Calculated properties

r2SCAN meta-GGA gives RuBeSi in I4mm (temperature: 300) a four-phonon contribution to the total scattering rate of heat-carrying phonons at 300 K (BTE, r2SCAN) of 2.5 %, a phonon mean free path at 50% cumulative lattice thermal conductivity at 300 K (BTE, r2SCAN) of 48.1 nm and an increase in κ<sub>L</sub> from natural abundance to isotopically pure at 300 K in r2SCAN of 9.6 %.
HSE06 hybrid DFT gives CuAsTeSe in Pnma a V/N of 24.6 Å^3/atom.
Meep, on r²SCAN with the gap of HSE06 predicts that CuAlGe<sub>2</sub>As<sub>4</sub> in I-4 has an extinction ratio of the wire grid at 365 nm of 30.9 dB and a WGP transmission T (λ = 365 nm) of 64 %.
r2SCAN meta-GGA gives VMnCo4Ge2 in R-3m a total magnetic moment per atom of 1.00 Bohr magnetons per atom.
r2SCAN meta-GGA gives Mg<sub>6</sub>GeN<sub>2</sub>Se in Fm-3m a V/N of 15.1 Å^3/atom.
AMSET (r²SCAN's bands fitted to HSE06's, with spin-orbit coupling) gives InGa12AlN14 in Pmc21 a p-type carrier mobility at 300 K computed with AMSET of 68 cm²/(V s), a peak thermoelectric power factor (PF) for holes calculated with AMSET at 300 K of 11.1 μW/(cm K²), a thermoelectric power from AMSET for 10¹⁹ holes/cm³ at 300 K of 347 μV K⁻¹, a maximum p-type thermoelectric figure of merit at 300 K (assumed κ<sub>L</sub>) of 0.26, a hole mobility μ<sub>h</sub> at 300 K along the second-highest-mobility axis (AMSET) of 67 cm²/(V s) and a polar optical phonon scattering rate of holes in the pure crystal at 300 K of 10.3 per ps.
r2SCAN meta-GGA gives Ca2AuBi in P21/m a B<sub>0</sub> of 44 GPa.
r2SCAN meta-GGA gives ThN2 in Pbca (no spin) a formation energy per atom of -1.26 eV per atom.
r²SCAN+rVV10 predicts that Zr<sub>2</sub>Co<sub>2</sub>SnTe in P-4m2 has a V/N of 18.5 Å^3/atom.
r²SCAN+U gives VWO<sub>5</sub> in Pmn2<sub>1</sub> a B<sub>0</sub> of 130 GPa.
r²SCAN+U gives CsRb<sub>2</sub>CoO<sub>4</sub>(O<sub>2</sub>) in Ibam a formation energy per atom of -1.06 eV per atom.
r2SCAN meta-GGA predicts that Sc3InO6 in R3 has a B<sub>0</sub> of 186 GPa.
HSE06 hybrid DFT gives Ba<sub>6</sub>SrYb<sub>2</sub>Al<sub>6</sub>O<sub>18</sub> in R-3m a computed direct band gap of 1.87 eV.
HSE06 hybrid DFT predicts that ZnSnTe<sub>2</sub> in R3m has a computed direct band gap of 1.12 eV, a mass density of 5.63 g cm⁻³ and an energy above the lowest-energy combination of other phases of 73 meV atom⁻¹.
r2SCAN meta-GGA gives Zr<sub>7</sub>Cu<sub>10</sub> in Cmce a formation energy per atom of -0.18 eV per atom. As measured, Zr7Cu10 (Aea2) has a formation enthalpy of -209.3 kJ/mol (high-temperature calorimetry).
r²SCAN+U gives NbMoO4 in P2/c a B<sub>0</sub> of 207 GPa.
r2SCAN meta-GGA gives CuAu3O6 in P1 (temperature: 300) a largest principal value of the r2SCAN BTE lattice thermal conductivity tensor at 300 K of 36.64 W/(m K), a direction-averaged phonon thermal conductivity of the isotopically pure crystal at 300 K from the Boltzmann transport equation with r2SCAN of 27.93 W/(m K), a four-phonon contribution to the total scattering rate of heat-carrying phonons at 300 K (BTE, r2SCAN) of 4.2 %, a phonon mean free path at 50% cumulative lattice thermal conductivity at 300 K (BTE, r2SCAN) of 145.5 nm, a κ<sub>L</sub> along a at 300 K (BTE, r2SCAN) of 14.91 W/(m K) and a b-axis lattice thermal conductivity at 300 K from the Boltzmann transport equation with r2SCAN of 29.86 W/(m K).
r²SCAN+rVV10 predicts that LaAcO<sub>2</sub>Te in P3m1 has a V/N of 23.6 Å^3/atom.
an optimally tuned hybrid (PBE-based) predicts that ZnSc<sub>2</sub>O<sub>4</sub> in Fd-3m has an optimally tuned α<sub>SR</sub> of 26.9 % and a spread of the Wannier function used for tuning of 1.09 Å².
HSE06 hybrid DFT predicts that Zn<sub>5</sub>O<sub>8</sub>H<sub>8</sub>Br<sub>6</sub> in P-1 has a computed electronic band gap of 2.38 eV.
r2SCAN meta-GGA predicts that RhPTe in Pbca has a B<sub>0</sub> of 132 GPa.
HSE06 hybrid DFT gives ScAlTiO<sub>5</sub> in Amm2 a computed direct band gap of 4.75 eV.
Boltzmann equation in PET-MAD, on a structure that the potential relaxed and DFT didn't gives SrHf<sub>2</sub>Ti<sub>2</sub>NbCo<sub>5</sub>Sb<sub>6</sub> in P3m1 (temperature: 300) a κ<sub>C</sub>/(κ<sub>P</sub> + κ<sub>C</sub>) at 300 K (phonon BTE, ML potential) of 3.20 %, a relative contribution of four-phonon processes to the scattering of heat-carrying modes at 300 K, from the Boltzmann transport equation with a machine-learned potential of 3.7 %, a MFP below which phonons contribute 50% of κ<sub>lat</sub> at 300 K (ML potential, BTE) of 35.9 nm, a lattice thermal conductivity along the a axis at 300 K from the Boltzmann transport equation with a machine learning interatomic potential of 7.15 W/(m K), a lattice thermal conductivity along the b axis at 300 K from the Boltzmann transport equation with a machine-learning potential of 7.15 W/(m K) and a κ<sub>ph</sub> ∥ c (300 K, BTE, ML potential) of 3.62 W/(m K).
G0W0 from r²SCAN gives bismuth orthoniobate in C2/c (start: r²SCAN, carriers: holes) a single-shot GW effective mass of holes in the lightest direction of 0.53 m_0, a G0W0 hole effective mass along the heaviest direction of 4.60 m_0, an assured hole DOS mass m<sub>dh</sub> from single-shot GW of 1.63 m_0, a G0W0 Fermi surface complexity factor for holes of 3.2 and an assured G₀W₀ valence-band complexity factor of 3.0.
r²SCAN+rVV10 predicts that the (211) surface of Mo2Tc in I4/mmm has a surface formation energy of 3.50 J m⁻².
r2SCAN meta-GGA gives KNa<sub>2</sub>PO<sub>4</sub> in Pna2<sub>1</sub> (remark: without LO-TO splitting) an ω<sub>max</sub>(Γ) of 1092 cm^-1.
G0W0 from r²SCAN, with spin-orbit coupling where it matters, averaged at 300 K, over all directions gives Ga2SiPo in I-42d (start: r²SCAN, carriers: holes) an average hole effective mass (G0W0) of 0.26 m_0.
r2SCAN meta-GGA gives InNbO2F in P4/mmm a largest atomic magnetic moment of 0.50 Bohr magnetons, a magnetisation μ<sub>0M</sub> of 0.00 T, a magnitude of the spin polarization at the Fermi level of 0.00 % and a ferromagnetic stabilization energy relative to the lowest competing magnetic order of -23 meV per magnetic atom.
r2SCAN meta-GGA gives the (10-14) surface of ilmenite FeTiO3 in R-3 a surface formation energy of 0.91 J m⁻².
r2SCAN meta-GGA gives Zr<sub>3</sub>NbNi<sub>2</sub> in Fd-3m a modulus of rigidity of 38 GPa and a Young's modulus of 103 GPa.
r²SCAN+rVV10 gives InSn<sub>5</sub>Sb<sub>6</sub> in P3m1 a B<sub>0</sub> of 45 GPa.
r²SCAN+rVV10 predicts that W<sub>5</sub>Mo in P-3m1 has a B<sub>0</sub> of 318 GPa.